Calculated properties

AlInO3 (No. 160) | AM05 | shear modulus (Hill average): 86.17 GPa | Young's modulus (Hill average): 223.8 GPa | elastic constant C11: 284.5 GPa | elastic constant C12: 144.8 GPa | elastic constant C13: 121.8 GPa
N2SiZn (No. 156) | DFT-PBE | bulk modulus: 166 GPa
CdHgS2Se2Sn (No. 5) | DFT-PBEsol | density: 5.756 g/cm³ | mean distance to the nearest neighbour: 2.493 Å | lattice constant a: 8.153 Å | lattice constant b: 11.02 Å | lattice constant c: 5.842 Å | β of the conventional cell: 134.0 °
B4N3P (No. 8), [010]–[100] shear strain: +2.4% | DFT-PBE | hole mass (harmonic mean over directions): 0.360 m_e | energy relative to the unstrained cell: 3.021 meV/atom | shear stress: 5.413 GPa
TmNiSi (P213) | DFT-PBE | volume: 18 Å³ per atom
LiNa2NiO3 (No. 136) | PBE+U | net moment: 0.0 μB per atom
BiFe2LaO6 (No. 155), (0001) biaxial strain, ε_∥ = -2.4%, ε_⊥ = 0 | DFT-PBEsol | density of states within about 0.2 eV of the Fermi level: 0.596 states/eV per atom | spin polarisation near the Fermi level: -61.37 % | largest spin moment on one atom: 2.340 μB | mean in-plane stress, positive in tension: -9.903 GPa
InScN2 (R3m) | DFT-HSE06 | calculated band gap: 2.2 eV
WC-type NNb (No. 187), ε_[1-100] = +3%, uniaxial | DFT-PBE | volume: 11 Å³ per atom [expt.: unstrained NNb (P-6m2): volume = 10.44 Å³/atom (diffraction)]
Mo4SSe7 (No. 156), -1% equibiaxial strain in (0001) | PET-MAD-S 1.6+D3(BJ) (machine-learned potential) | volume: 20 Å³ per atom
33R-SiC (R3m) | PET-MAD-S 1.6+D3(BJ) (machine-learned potential) | volume: 10 Å³ per atom [expt.: SiC (P3m1): volume = 10.35 Å³/atom (diffraction)]
TiTa2NbC4 (Cmmm), +2.25% shear strain between [100] and [001] | PET-OMat-S (machine-learned potential) | energy relative to the unstrained cell: 4.106 meV/atom | shear stress: 5.296 GPa
S2Ta, nanosheet | DFT-r2SCAN | density of states within about 0.2 eV of the Fermi level: 0.738 states/eV per atom
SSeTi, nanosheet, using the MoSSe cell parameters | DFT-PBEsol (remark: doubtful) | work function: 5.0 eV
N3Nb2V (No. 8), ε_[001] = +2%, uniaxial | DFT-PBE | density of states within about 0.2 eV of the Fermi level: 0.154 states/eV per atom | energy relative to the unstrained cell: 5.815 meV/atom | uniaxial stress, positive in tension: 9.127 GPa
NbSi6TiV (No. 3) | DFT-r2SCAN | energy of formation: -0.5 eV per atom